InScYN3(110) surface [I4mm], 7.0 Å thick film by PBEsol => surface formation energy 1.0 J m⁻²
WSSe [P-3m1] by LDA (VWN) => hole effective mass (harmonic mean over directions) 0.764 mₑ
CoIrYSi2 [I-4m2], neutral point defect H_{i}, 25-site supercell, all Δμ = 0 relative to the elemental phases by PBE => formation energy 0.3 eV
ReSSe, 2D form by PBE (remark: doubtful) => electron work function 4.1 eV
cubic BP(110) surface, 20.9 Å thick film by rSCAN => electron affinity 5.1 eV
In5Al2GaP3Sb5 [Pm] by SevenNet-l3i5 (machine-learned potential) => bulk elastic modulus 46 GPa
PtGe4 [P4/nbm] by rev-vdW-DF2 => enthalpy of formation -0.1 eV/atom
ordered InTe0.5Se0.5 [Cm], 2D form, layer number N = 1 by r²SCAN+D3(BJ) (remark: doubtful) => ionization potential (IP) 5.9 eV
Sn3HfS8, 2D form by r2SCAN => ionization potential (IP) 7.0 eV
BaCa [Pm-3m], (110) surface, 13.1 Å film by PET-OMat-S (machine-learned potential) => surface formation energy 0.2 J m⁻²
ordered GaSb0.75As0.25 [P-43m] by PBE (remark: doubtful: it includes the strain energy of another functional's geometry) => formation energy referenced to the F-43m phases of GaAs and GaSb 19.48 meV per atom
cubic antiperovskite Ca3NBi by optB88-vdW => volume 24 Å^3/atom [measured: volume = 23.36 Å³/atom (diffraction)]